Relaxed structures from a DFT study of interstitial Ni in Si2ON2 (Cmc21)

They can include metastable forms and reference structures, such as a clean host or a free molecule. Learned potentials proposed many of the starting structures, and made any amorphous part.

A periodic cell (N32NiO16Si32, charge +2, atomic moments summing to 1.9 μB), relaxed in r2SCAN with forces of up to 0.17 eV/Å left:
81
Lattice="8.8846 -5.5009 0 -8.8846 -5.5009 0 0 -5.5009 -9.712" pbc="T T T"
Si 2.886 -12.883 -9.707
Si -7.252 -10.126 -9.701
Si -1.622 -10.127 -9.701
Si -2.876 -7.384 -9.707
O 4.448 -12.402 -9.475
Ni 4.447 -9.508 -9.465
O 0.06 -15.305 -9.426
O -4.437 -12.899 -9.45
O -0.05 -9.803 -9.426
N -2.477 -14.469 -8.99
N 2.487 -8.965 -8.989
N 2.573 -14.401 -8.946
N 1.915 -11.673 -8.945
N 6.981 -11.675 -8.945
N -6.888 -11.642 -8.928
N -1.984 -11.644 -8.929
N -2.563 -8.902 -8.947
Si -1.59 -11.796 -7.252
Si 1.551 -11.831 -7.263
O 4.447 -9.449 -7.348
Si -2.879 -9.05 -7.257
Si 2.812 -9.074 -7.256
Si 6.082 -9.075 -7.257
Si -5.996 -9.049 -7.256
Si -1.541 -6.332 -7.263
Si 1.601 -6.293 -7.252
O -0.024 -12.148 -7.032
O -4.438 -9.379 -6.975
O 0.034 -6.646 -7.033
N -2.524 -13.063 -6.527
N 2.495 -13.048 -6.505
N -6.924 -10.292 -6.51
N -1.951 -10.294 -6.51
N 1.931 -10.311 -6.508
N 6.962 -10.312 -6.509
N 2.534 -7.56 -6.527
N -2.483 -7.549 -6.505
Si -1.59 -10.152 -4.835
Si 1.546 -10.152 -4.828
Si -6 -7.389 -4.835
Si -2.873 -7.39 -4.835
Si 2.878 -7.413 -4.835
Si 6.018 -7.414 -4.835
Si -1.536 -4.653 -4.828
Si 1.6 -4.649 -4.834
O -0.021 -9.805 -4.582
O 4.448 -7.095 -4.594
O -4.436 -7.022 -4.592
O 0.032 -4.304 -4.583
N -1.937 -11.674 -4.097
N 1.921 -11.67 -4.091
N -6.311 -8.928 -4.077
N -2.563 -8.929 -4.077
N 2.499 -8.922 -4.093
N 6.396 -8.924 -4.093
N -1.908 -6.171 -4.091
N 1.949 -6.171 -4.096
Si -2.846 -9.066 -2.401
Si 2.883 -9.065 -2.421
Si -7.329 -6.298 -2.424
Si -1.545 -6.299 -2.423
Si 1.579 -6.33 -2.429
Si 7.317 -6.332 -2.429
Si -2.873 -3.565 -2.422
Si 2.856 -3.564 -2.4
O 4.447 -9.405 -2.173
O -0.002 -12.147 -2.146
O 0.013 -6.644 -2.145
O 4.447 -3.891 -1.912
N -1.919 -10.312 -1.662
N 1.955 -10.302 -1.661
N 2.519 -7.55 -1.665
N 6.376 -7.552 -1.665
N -6.395 -7.545 -1.669
N -2.478 -7.547 -1.669
N -1.946 -4.802 -1.661
N 1.93 -4.81 -1.661
Si -2.791 -7.389 -0.011
Si 1.479 -4.701 -0.011
Si 7.415 -4.703 -0.011
Si 2.802 -1.887 -0.011

A periodic cell (N32NiO16Si32), relaxed in r2SCAN with forces of up to 0.22 eV/Å left:
81
Lattice="8.8846 -5.5009 0 -8.8846 -5.5009 0 0 -5.5009 -9.712" pbc="T T T"
Si -2.898 -7.45 -9.707
Si 2.904 -7.449 -9.707
O 0.003 -15.377 -9.466
O -4.406 -12.59 -9.442
O 4.411 -12.591 -9.44
O 0.004 -9.476 -9.429
N -2.489 -14.453 -8.957
N 2.493 -14.453 -8.958
N -6.922 -11.709 -8.96
N -1.811 -11.726 -8.965
N 1.814 -11.726 -8.965
N 6.927 -11.708 -8.961
N -2.538 -8.983 -8.981
N 2.545 -8.983 -8.982
Si -6.011 -9.098 -7.284
Si -2.872 -9.1 -7.3
Si 2.877 -9.1 -7.3
Si 6.016 -9.098 -7.284
Si -1.573 -6.347 -7.289
Si 1.577 -6.347 -7.289
Si -1.544 -11.851 -7.247
Si 1.548 -11.851 -7.247
O -4.442 -9.426 -7.031
O 4.447 -9.426 -7.03
O 0.002 -6.661 -7.047
O 0.002 -12.178 -6.861
N -2.51 -13.081 -6.537
N 2.515 -13.081 -6.537
N -6.937 -10.338 -6.531
N -1.942 -10.332 -6.536
N 1.947 -10.333 -6.537
N 6.942 -10.337 -6.53
N -2.493 -7.592 -6.536
N 2.498 -7.592 -6.536
Si -1.571 -10.186 -4.859
Si 1.576 -10.187 -4.86
Si -6.005 -7.434 -4.86
Si -2.861 -7.438 -4.861
Si 2.866 -7.437 -4.861
Si 6.01 -7.434 -4.86
Si -1.571 -4.688 -4.855
Si 1.576 -4.688 -4.856
O 0.003 -9.864 -4.612
O -4.433 -7.109 -4.615
O 4.438 -7.109 -4.615
O 0.003 -4.361 -4.613
N -1.949 -11.695 -4.104
N 1.954 -11.695 -4.103
N -6.383 -8.943 -4.109
N -2.495 -8.948 -4.104
N 2.5 -8.948 -4.105
N 6.388 -8.942 -4.108
N -1.94 -6.197 -4.097
N 1.944 -6.197 -4.097
Si -2.876 -9.099 -2.435
Si 2.881 -9.099 -2.436
Si -7.306 -6.344 -2.429
Si -1.582 -6.339 -2.415
Si 1.587 -6.339 -2.415
Si 7.309 -6.343 -2.429
Si -2.868 -3.584 -2.435
Si 2.873 -3.584 -2.436
O 0.002 -12.17 -2.191
O -4.446 -9.439 -2.189
O 4.45 -9.44 -2.189
O 0.002 -6.752 -2.206
N -1.941 -10.33 -1.677
N 1.945 -10.33 -1.677
N -6.362 -7.574 -1.673
N -2.527 -7.579 -1.686
N 2.532 -7.58 -1.685
N 6.366 -7.573 -1.673
N -1.912 -4.808 -1.692
N 1.917 -4.809 -1.693
Ni 0.001 -6.597 -0.13
Si -2.839 -7.44 -0.001
Si 2.844 -7.44 -0.001
Si -7.306 -4.7 -0.003
Si 7.31 -4.7 -0.003
Si -1.471 -4.646 -0.026
Si 1.477 -4.646 -0.026

A periodic cell (N32NiO16Si32, charge -2), relaxed in r2SCAN with forces of up to 0.31 eV/Å left:
81
Lattice="8.8846 -5.5009 0 -8.8846 -5.5009 0 0 -5.5009 -9.712" pbc="T T T"
O -4.437 -12.419 -9.586
O 0.018 -15.333 -9.488
O 4.448 -12.568 -9.495
O -0.007 -9.833 -9.489
N -2.491 -14.395 -9.071
N 2.502 -8.894 -9.071
N 2.511 -14.415 -8.968
N -6.932 -11.676 -8.973
N -1.943 -11.676 -8.972
N 1.927 -11.657 -8.975
N 6.969 -11.657 -8.974
N -2.5 -8.914 -8.968
Ni 4.448 -9.61 -8.669
Si -1.609 -11.878 -7.294
Si 1.566 -11.776 -7.291
Si -6.019 -9.062 -7.293
Si -2.856 -9.062 -7.293
Si 1.619 -6.377 -7.294
Si -1.555 -6.277 -7.29
O -0.012 -12.128 -7.053
Si 3.221 -9.199 -7.071
Si 5.676 -9.199 -7.072
O 0.022 -6.63 -7.053
O -4.438 -9.351 -7.046
N -6.912 -10.331 -6.553
N -1.965 -10.331 -6.552
N -2.553 -13.086 -6.537
N 2.475 -13.054 -6.547
N 1.953 -10.304 -6.502
N 6.944 -10.304 -6.503
N -2.465 -7.554 -6.547
N 2.565 -7.584 -6.538
O 4.448 -9.221 -5.818
Si -1.59 -10.186 -4.881
Si 1.56 -10.149 -4.856
Si -6.017 -7.402 -4.88
Si -2.857 -7.402 -4.879
Si 2.929 -7.439 -4.868
Si 5.967 -7.44 -4.867
Si 1.601 -4.685 -4.881
Si -1.549 -4.648 -4.856
O -4.437 -7.091 -4.652
O -0.023 -9.86 -4.619
O 0.034 -4.359 -4.617
O 4.448 -6.985 -4.452
N -1.946 -11.687 -4.124
N 1.955 -11.662 -4.112
N -6.378 -8.921 -4.136
N -2.495 -8.922 -4.136
N 2.414 -8.889 -4.059
N 6.481 -8.89 -4.058
N -1.944 -6.161 -4.112
N 1.957 -6.186 -4.125
Si -2.862 -9.07 -2.458
Si 1.57 -6.319 -2.46
Si 7.325 -6.319 -2.459
Si 2.872 -3.569 -2.458
Si 2.86 -9.052 -2.427
Si -7.291 -6.312 -2.446
Si -1.584 -6.313 -2.446
Si -2.85 -3.551 -2.427
O 0.018 -12.144 -2.209
O -4.438 -9.43 -2.249
O 4.447 -9.354 -2.218
O -0.008 -6.644 -2.209
N -1.917 -10.306 -1.717
N 1.965 -10.312 -1.671
N -6.347 -7.541 -1.736
N -2.528 -7.542 -1.735
N 2.486 -7.547 -1.666
N 6.409 -7.548 -1.666
N -1.955 -4.811 -1.671
N 1.927 -4.806 -1.717
Si -2.882 -7.406 -0.039
Si 2.862 -7.39 0
Si -7.299 -4.669 0.001
Si -1.575 -4.669 0.001
Si 1.58 -4.623 -0.024
Si 7.315 -4.623 -0.025
Si -2.851 -1.889 0.001
Si 2.891 -1.906 -0.039

A periodic cell (N32NiO16Si32, charge -1, atomic moments summing to 0.8 μB), relaxed in r2SCAN with forces of up to 0.11 eV/Å left:
81
Lattice="8.8846 -5.5009 0 -8.8846 -5.5009 0 0 -5.5009 -9.712" pbc="T T T"
O -4.437 -12.421 -9.561
O 0.001 -15.313 -9.471
O 4.448 -12.573 -9.48
O 0.01 -9.812 -9.472
N -2.54 -14.42 -9.009
N 2.508 -14.423 -8.965
N -6.959 -11.681 -8.968
N -1.914 -11.68 -8.968
N 1.934 -11.67 -8.968
N 6.961 -11.669 -8.968
N -2.497 -8.923 -8.965
N 2.551 -8.919 -9.009
Ni 4.448 -9.548 -8.857
Si -1.588 -11.859 -7.284
Si 1.577 -11.793 -7.286
Si -6.015 -9.07 -7.29
Si -2.86 -9.07 -7.29
Si 1.598 -6.359 -7.285
Si -1.566 -6.293 -7.285
Si 3.18 -9.149 -7.133
Si 5.715 -9.149 -7.133
O 0.001 -12.128 -7.034
O -4.438 -9.375 -7.047
O 0.009 -6.63 -7.034
N -2.547 -13.073 -6.546
N 2.489 -13.06 -6.541
N -6.923 -10.324 -6.546
N -1.954 -10.324 -6.546
N 1.988 -10.307 -6.531
N 6.908 -10.307 -6.531
N -2.48 -7.56 -6.541
N 2.559 -7.57 -6.547
O 4.448 -9.269 -5.976
Si -1.571 -10.177 -4.877
Si 1.586 -10.151 -4.872
Si -6.015 -7.409 -4.871
Si -2.86 -7.409 -4.87
Si 2.911 -7.421 -4.867
Si 5.985 -7.421 -4.866
Si -1.576 -4.65 -4.872
Si 1.581 -4.675 -4.877
O 0.003 -9.857 -4.645
O -4.437 -7.112 -4.625
O 0.008 -4.356 -4.644
O 4.448 -7.013 -4.498
N -1.941 -11.677 -4.117
N 1.962 -11.662 -4.109
N -6.394 -8.921 -4.119
N -2.48 -8.922 -4.119
N 2.445 -8.893 -4.076
N 6.45 -8.894 -4.076
N -1.952 -6.161 -4.109
N 1.952 -6.176 -4.117
Si -2.857 -9.067 -2.448
Si 2.866 -9.059 -2.432
Si -7.301 -6.309 -2.443
Si -1.573 -6.31 -2.443
Si 1.577 -6.319 -2.449
Si 7.318 -6.319 -2.448
Si -2.856 -3.558 -2.432
Si 2.867 -3.566 -2.448
O 0.01 -12.14 -2.202
O -4.437 -9.405 -2.209
O 4.447 -9.375 -2.207
O 0 -6.639 -2.202
N -1.934 -10.309 -1.69
N 1.953 -10.308 -1.67
N -6.374 -7.551 -1.703
N -2.5 -7.552 -1.703
N 2.495 -7.552 -1.67
N 6.399 -7.552 -1.669
N -1.943 -4.807 -1.67
N 1.944 -4.809 -1.69
Si -2.873 -7.387 -0.024
Si 2.867 -7.406 -0.002
Si -7.314 -4.662 0.001
Si -1.56 -4.663 0.001
Si 1.584 -4.645 -0.007
Si 7.312 -4.645 -0.007
Si -2.856 -1.905 -0.001
Si 2.884 -1.886 -0.024

A periodic cell (N32NiO16Si32), relaxed in DD-RSH-CAM with forces of up to 0.14 eV/Å left:
81
Lattice="8.8846 -5.5009 0 -8.8846 -5.5009 0 0 -5.5009 -9.712" pbc="T T T"
Si -2.909 -12.909 -9.702
Si 2.867 -12.922 -9.694
Si -7.302 -10.177 -9.691
Si -1.572 -10.176 -9.691
Si 1.571 -10.172 -9.702
Si 7.325 -10.171 -9.702
Si -2.857 -7.42 -9.694
Si 2.921 -7.409 -9.703
O 0.006 -15.39 -9.48
O 4.447 -12.657 -9.487
O 0.005 -9.889 -9.481
O -4.437 -12.462 -9.375
Ni 4.447 -9.654 -9.444
N -2.477 -14.42 -8.909
N 2.468 -14.416 -8.927
N -6.925 -11.683 -8.938
N -1.949 -11.681 -8.938
N 1.987 -11.657 -8.924
N 6.907 -11.656 -8.925
N -2.458 -8.914 -8.927
N 2.487 -8.92 -8.909
Si -1.561 -11.796 -7.271
Si 1.589 -11.806 -7.26
Si -6.012 -9.057 -7.264
Si -2.862 -9.056 -7.264
Si -1.579 -6.304 -7.26
Si 1.571 -6.295 -7.271
Si 2.85 -9.037 -7.223
Si 6.045 -9.036 -7.223
O 0.014 -12.057 -7.056
O -4.437 -9.321 -7.059
O 4.447 -9.298 -7.072
O -0.004 -6.555 -7.056
N -2.439 -13.051 -6.485
N 2.469 -13.063 -6.503
N -6.905 -10.31 -6.5
N -1.969 -10.309 -6.5
N 2.006 -10.318 -6.487
N 6.889 -10.317 -6.487
N -2.459 -7.562 -6.503
N 2.449 -7.551 -6.484
Si -1.546 -10.158 -4.838
Si 1.606 -10.171 -4.825
Si -6.02 -7.433 -4.834
Si -2.854 -7.433 -4.835
Si 2.868 -7.399 -4.823
Si 6.028 -7.399 -4.823
Si -1.596 -4.669 -4.825
Si 1.556 -4.658 -4.838
O 0.033 -9.93 -4.647
O -4.437 -7.211 -4.645
O 4.448 -7.142 -4.645
O -0.023 -4.428 -4.647
N 2.024 -11.65 -4.063
N -1.965 -11.65 -4.066
N -6.513 -8.881 -4.064
N -2.36 -8.88 -4.063
N 2.474 -8.899 -4.065
N 6.421 -8.898 -4.064
N -2.014 -6.148 -4.064
N 1.975 -6.15 -4.066
O -4.437 -9.435 -2.625
Si -2.886 -9.076 -2.423
Si 2.87 -9.049 -2.402
Si -7.275 -6.312 -2.409
Si -1.599 -6.311 -2.41
Si 1.557 -6.304 -2.409
Si 7.338 -6.303 -2.409
Si 2.896 -3.576 -2.423
Si -2.86 -3.547 -2.401
O 0.031 -12.079 -2.207
O 4.447 -9.294 -2.193
O -0.02 -6.579 -2.208
N -6.359 -7.563 -1.651
N -2.516 -7.561 -1.651
N -1.95 -10.308 -1.649
N 1.995 -10.316 -1.638
N 2.447 -7.56 -1.638
N 6.447 -7.559 -1.639
N -1.984 -4.814 -1.638
N 1.96 -4.808 -1.649

A periodic cell (N32NiO16Si32, charge -4), relaxed in DD-RSH-CAM with forces of up to 0.12 eV/Å left:
81
Lattice="8.8846 -5.5009 0 -8.8846 -5.5009 0 0 -5.5009 -9.712" pbc="T T T"
Si -2.886 -12.991 -9.711
Si 2.885 -12.913 -9.699
Si 1.587 -10.14 -9.687
Si -2.827 -7.5 -9.693
Si 1.324 -15.598 -9.584
Si -1.575 -10.307 -9.598
Si 7.473 -10.151 -9.559
O 4.472 -12.684 -9.542
O -4.442 -12.573 -9.543
O 0.006 -9.926 -9.488
N -1.803 -11.892 -8.981
N 6.95 -11.764 -8.951
N -6.962 -11.671 -9.028
N 6.203 -9.018 -8.979
N 2.475 -8.872 -8.951
N 2.448 -14.365 -8.94
N 2.047 -11.612 -8.918
N -2.492 -9.013 -8.915
Ni -0.056 -15.08 -7.795
Si -0.986 -12.84 -7.616
Si 1.263 -6.053 -7.443
Si 5.967 -9.099 -7.272
Si -6.054 -8.989 -7.282
Si 2.827 -8.903 -7.259
Si -1.571 -6.334 -7.285
Si 1.654 -11.697 -7.241
Si -2.887 -9.099 -7.214
O -4.503 -9.278 -7.099
O 0.086 -11.789 -6.962
O 4.386 -9.257 -7.015
O -0.075 -6.836 -6.875
N 2.411 -7.41 -6.561
N -2.393 -13.158 -6.516
N 2.505 -12.979 -6.489
N 6.821 -10.377 -6.473
N -6.942 -10.217 -6.474
N 2.026 -10.21 -6.484
N -2.579 -7.524 -6.516
N -2.087 -10.26 -6.437
Si -1.608 -10.194 -4.899
Si 2.863 -7.362 -4.919
Si 6.062 -7.411 -4.9
Si 1.557 -10.105 -4.835
Si -2.878 -7.469 -4.837
Si -6.031 -7.376 -4.82
Si -1.629 -4.707 -4.832
Si 1.554 -4.646 -4.836
O 4.46 -7.165 -4.705
O -0.013 -9.9 -4.614
O -4.457 -7.191 -4.562
O -0.038 -4.462 -4.626
N -1.972 -11.688 -4.061
N 1.994 -11.603 -4.074
N -6.502 -8.86 -4.069
N 6.432 -8.926 -4.064
N 2.448 -8.841 -4.079
N 2.017 -6.114 -4.065
N -2.45 -8.929 -4.031
N -2.019 -6.189 -4.048
Si -2.88 -9.138 -2.391
Si 2.867 -9.046 -2.407
Si -1.605 -6.359 -2.389
Si 1.577 -6.295 -2.419
Si 7.289 -6.293 -2.388
Si -7.294 -6.223 -2.391
Si -2.829 -3.586 -2.398
Si 2.827 -3.526 -2.424
O -4.496 -9.315 -2.261
O -0.003 -6.57 -2.251
O 0.009 -12.031 -2.235
O 4.464 -9.265 -2.245
N -2.489 -7.626 -1.66
N -6.439 -7.547 -1.672
N -2.154 -10.421 -1.58
N 2.095 -10.313 -1.62
N 6.5 -7.635 -1.632
N 2.47 -7.529 -1.649
N -2.006 -4.882 -1.594
N 1.952 -4.792 -1.649
O -0.049 -9.67 -0.679
Si 2.868 -1.869 -0.017

A periodic cell (N32NiO16Si32, charge -4), relaxed in DD-RSH-CAM with forces of up to 0.11 eV/Å left:
81
Lattice="8.8846 -5.5009 0 -8.8846 -5.5009 0 0 -5.5009 -9.712" pbc="T T T"
Si 2.889 -12.917 -9.698
Si 1.592 -10.146 -9.684
Si -2.832 -7.514 -9.698
O 4.474 -12.68 -9.554
O -4.44 -12.548 -9.563
Si -1.571 -10.31 -9.603
Si 7.409 -10.163 -9.582
Si -7.534 -10.118 -9.567
O 0.01 -9.932 -9.488
N -1.805 -11.89 -8.98
N 6.933 -11.775 -8.956
N -6.945 -11.693 -9.036
N 6.156 -9.017 -8.994
N 2.488 -8.882 -8.954
N 2.478 -14.372 -8.939
N 2.046 -11.621 -8.917
N -2.491 -9.022 -8.92
Ni -0.046 -15.006 -7.762
Si -1.001 -12.804 -7.595
Si 1.274 -6.013 -7.462
Si 5.959 -9.093 -7.279
Si -6.03 -8.988 -7.276
Si 2.823 -8.897 -7.255
Si -1.589 -6.327 -7.291
Si 1.657 -11.695 -7.238
Si -2.87 -9.106 -7.216
O -4.482 -9.276 -7.092
O 0.089 -11.769 -6.952
O 4.382 -9.242 -7.006
O -0.076 -6.783 -6.897
N 2.401 -7.41 -6.553
N -2.405 -13.146 -6.52
N 2.511 -12.977 -6.49
N 6.782 -10.383 -6.47
N -6.894 -10.218 -6.453
N 2.03 -10.209 -6.479
N -2.562 -7.534 -6.515
N -2.071 -10.27 -6.442
Si -1.604 -10.2 -4.9
Si 2.858 -7.36 -4.916
Si 6.054 -7.415 -4.9
Si 1.558 -10.106 -4.833
Si -2.876 -7.474 -4.839
Si -6.031 -7.377 -4.819
Si -1.633 -4.711 -4.841
Si 1.56 -4.647 -4.835
O 4.456 -7.166 -4.7
O -0.013 -9.903 -4.606
O -4.454 -7.197 -4.566
O -0.039 -4.469 -4.648
N -1.973 -11.695 -4.064
N 1.998 -11.602 -4.07
N -6.512 -8.856 -4.063
N 6.43 -8.93 -4.067
N 2.443 -8.84 -4.075
N -2.016 -6.194 -4.053
N 2.018 -6.112 -4.057
N -2.452 -8.936 -4.035
Si -2.888 -9.136 -2.398
Si 2.865 -9.045 -2.404
Si -1.602 -6.363 -2.395
Si 1.578 -6.297 -2.416
Si 7.289 -6.301 -2.392
Si -7.294 -6.223 -2.387
Si -2.829 -3.593 -2.403
Si 2.822 -3.528 -2.425
O -4.5 -9.314 -2.266
O 0.009 -12.027 -2.236
O 4.463 -9.264 -2.247
O -0.002 -6.576 -2.248
N -6.438 -7.551 -1.674
N -2.485 -7.629 -1.665
N -2.161 -10.424 -1.588
N 2.088 -10.309 -1.614
N 6.504 -7.644 -1.635
N 2.47 -7.53 -1.646
N -2.005 -4.887 -1.598
N 1.95 -4.794 -1.647
O -0.056 -9.709 -0.617
Si -2.892 -7.485 -0.004
Si 2.878 -1.882 -0.023
